Calculated properties

Q: What does SCAN+rVV10 give for Nb<sub>2</sub>Ta<sub>6</sub>Sc (space group #164)?
A: The atomic volume is 18 Å3/atom.

Q: What does HSE06+D3(BJ) give for Sn<sub>2</sub>N<sub>2</sub>BrI (space group #25)?
A: The atomic volume is 22 Å3/atom.

Task: estimate the SevenNet-0 (machine-learned potential) result for PbInScCl<sub>6</sub> (space group #149).
Answer: atomic volume 33 Å3/atom

Q: What does PBEsol give for Sr2AlNbO6 (space group Fm-3m) (+3.6% uniaxial strain along [111])?
A: The atomic volume is 12 Å3/atom.

Q: What does r²SCAN give for VMnInH<sub>6</sub> (space group #149) (remark: doubtful: the cell isn't fully relaxed)?
A: The atomic volume is 11 Å3/atom.

Task: estimate the rSCAN result for Mg2SeS (space group Pmc21).
Answer: atomic volume 24 Å3/atom

Q: What does BEEF-vdW give for Sb4S3 (space group R-3m) (-1% biaxial strain in the (0001) plane)?
A: The atomic volume is 28 Å3/atom.

Q: What does PBEsol give for NbZnF<sub>6</sub> (space group #225) (-0.5% biaxial strain in the (001) plane)?
A: The atomic volume is 16 Å3/atom.

Q: What does PET-OMAD-S (machine-learned potential) give for Cu<sub>3</sub>CdTi<sub>8</sub> (space group #12)?
A: The atomic volume is 16 Å3/atom.

Task: estimate the r²SCAN result for BiInF6 (space group R-3).
Answer: atomic volume 16 Å3/atom

Task: estimate the PET-OMAD-S (machine-learned potential) result for InPt<sub>2</sub>Zr (space group #221).
Answer: atomic volume 18 Å3/atom

Q: What does r²SCAN give for Cu<sub>4</sub>Mg<sub>2</sub>CaSr (space group #123)?
A: The atomic volume is 20 Å3/atom.

Q: What does SevenNet-l3i5 (machine-learned potential) give for PdCo<sub>5</sub> (space group #123)?
A: The atomic volume is 12 Å3/atom.

Task: estimate the PBEsol result for CaGa (space group Pnma).
Answer: atomic volume 26 Å3/atom

In the lab, unstrained TlCl (Pm-3m) shows a volume of 29.68 Å³/atom (diffraction).
Task: estimate the PET-OMat-S (machine-learned potential) result for rock-salt TlCl (space group #225) (+2% biaxial strain in the (110) plane).
Answer: atomic volume 35 Å3/atom

Measurements on Ag (P63/mmc) find a volume of 18.04 Å³/atom (diffraction).
Q: What does OFR2 give for 4H-Ag (space group P63/mmc)?
A: The atomic volume is 17 Å3/atom.

Task: estimate the PET-OMAD-S (machine-learned potential) result for Zn<sub>5</sub>Ag (space group #189).
Answer: atomic volume 14 Å3/atom

As measured, SiS2 (I-42d) has a volume of 21.34 Å³/atom (diffraction).
Q: What does r2SCAN+D3(BJ) give for SiS<sub>2</sub> (space group #140)?
A: The atomic volume is 26 Å3/atom.

Q: What does HSE06 give for Ti2Al3Pt3 (space group R-3m)?
A: The atomic volume is 15 Å3/atom.

Task: estimate the PBEsol result for Sr3MnBi2O9 (space group P-3m1).
Answer: atomic volume 14 Å3/atom

Task: estimate the r²SCAN result for IrUGe<sub>2</sub> (space group #71) (remark: doubtful).
Answer: atomic volume 19 Å3/atom

Task: estimate the PBEsol result for Y2As (space group P4/nmm).
Answer: atomic volume 24 Å3/atom

Task: estimate the r²SCAN result for Mg2Zn2CdSe4Te (space group Cm) (Cm order with 47% unlike pairs).
Answer: atomic volume 27 Å3/atom

Q: What does PET-OMat-S (machine-learned potential) give for Ni<sub>3</sub>Fe<sub>4</sub> (space group #139) (-2.4% uniaxial strain along [001])?
A: The atomic volume is 11 Å3/atom.